First-principles data

Within DFT (PBEsol), NaVO$_{2}$S (#123) (remark: without LO-TO splitting) is found to have an ω$_{max}$(Γ) of 461 cm-1.
SnSiO$_{4}$ (#3) was studied in rigid-ion Morse (force field) (remark: without LO-TO splitting), where its ω$_{max}$(Γ) equals 994 cm-1.
Within PET-OMat-S (machine-learned potential), NbMo$_{5}$IrPt (#25) (remark: without LO-TO splitting) is found to have an ω$_{max}$(Γ) of 300 cm-1.
Within SevenNet-0 (machine-learned potential), InAlO$_{3}$ (#161) (+2.25% biaxial strain in the (0001) plane, other dimensions held) (remark: without LO-TO splitting) is found to have an ω$_{max}$(Γ) of 611 cm-1.
InGaSb$_{2}$ (#156) (+1.5% uniaxial strain along [1-100]) was studied in PET-OMAD-S (machine-learned potential) (remark: without LO-TO splitting), where its ω$_{max}$(Γ) equals 194 cm-1.
Within DFT (PBE), zincblende InAs (#216) (-0.75% uniaxial strain along [111]) (remark: without LO-TO splitting) is found to have an ω$_{max}$(Γ) of 203 cm-1. In the lab, unstrained InAs (F-43m) shows a highest zone-centre phonon of 221.8 cm⁻¹ (polycrystal, 295 K, micro-Raman).
Within DFT (PBE), BaS (P63/mmc) (+0.8% uniaxial strain along [1-100]) (remark: without LO-TO splitting) is found to have an ω$_{max}$(Γ) of 235 cm-1. Experiment gives unstrained BaS (Fm-3m) a highest zone-centre phonon of 150 cm⁻¹ (infrared reflection TO mode).
Within DFT-LDA, CdI2-type HfSe$_{2}$ (remark: without LO-TO splitting) is found to have an ω$_{max}$(Γ) of 220 cm-1.
Within DFT (PBE), rocksalt SrSe (remark: without LO-TO splitting) is found to have an ω$_{max}$(Γ) of 128 cm-1. In the lab, it shows a zone-centre TO phonon of 141 cm⁻¹.
Within DFT (PBE), ZrTi$_{2}$ (#191) (+1.5% biaxial strain in the (0001) plane) (remark: without LO-TO splitting) is found to have an ω$_{max}$(Γ) of 183 cm-1.
hexagonal close-packed Ir (at 5 GPa) was studied in MEAM (force field) (remark: without LO-TO splitting), where its ω$_{max}$(Γ) equals 283 cm-1.
Within MACE-MPA-0 (machine-learned potential), Pb$_{2}$SeTe (#99) (+1% uniaxial strain along [001], other dimensions held) (remark: without LO-TO splitting) is found to have an ω$_{max}$(Γ) of 101 cm-1.
Within DFT (PBEsol), rocksalt NbC (#225) (remark: without LO-TO splitting) is found to have an ω$_{max}$(Γ) of 542 cm-1. Experiment gives it a zone-centre TO phonon of 17 THz, or 567 cm⁻¹ (zone-centre optical mode, TO and LO not distinguished).
Within PET-OMat-S+D3(BJ) (machine-learned potential), wurtzite InN (-1.5% biaxial strain in the (0001) plane) (remark: without LO-TO splitting) is found to have an ω$_{max}$(Γ) of 566 cm-1. When InN (F-43m) is measured, the highest zone-centre phonon is 457 cm⁻¹ (film, Raman scattering).
Within PET-MAD-S 1.6+D3(BJ) (machine-learned potential), InGa$_{3}$S$_{4}$ (#156) (remark: without LO-TO splitting) is found to have an ω$_{max}$(Γ) of 352 cm-1.
Within EAM (force field), W$_{3}$Mo$_{4}$ (#160) (remark: without LO-TO splitting) is found to have an ω$_{max}$(Γ) of 248 cm-1.
Within SevenNet-l3i5 (machine-learned potential), a 2D form of SnO (+2% biaxial strain in its plane) (remark: without LO-TO splitting) is found to have an ω$_{max}$(Γ) of 382 cm-1.
Within Tersoff (force field), wurtzite ZnO (#186) (+2% uniaxial strain along [11-20]) (remark: without LO-TO splitting) is found to have an ω$_{max}$(Γ) of 700 cm-1. Experiment gives unstrained ZnO (P63mc) a highest zone-centre phonon of 551.7 cm⁻¹ (single crystal, 10 K, inelastic neutron scattering).
CoCu$_{2}$Al (#71) was studied in PET-OMat-S (machine-learned potential) (remark: without LO-TO splitting), where its ω$_{max}$(Γ) equals 334 cm-1.
Within DFT (PBEsol), K$_{4}$ZnAs$_{2}$ (#166) (remark: without LO-TO splitting) is found to have an ω$_{max}$(Γ) of 324 cm-1.
Within DFT-LDA, Cu$_{2}$InScO$_{4}$ (#164) (remark: without LO-TO splitting) is found to have an ω$_{max}$(Γ) of 751 cm-1.
ZnHgI$_{4}$ (#115) was studied in PBE+D3(BJ) (remark: without LO-TO splitting), where its ω$_{max}$(Γ) equals 195 cm-1.
Cu$_{2}$In$_{2}$S$_{3}$Se (#5) was studied in DFT (PBEsol) (remark: without LO-TO splitting), where its ω$_{max}$(Γ) equals 312 cm-1.
CdSnPSb (#160) was studied in PET-OMat-S (machine-learned potential) (remark: without LO-TO splitting), where its ω$_{max}$(Γ) equals 302 cm-1.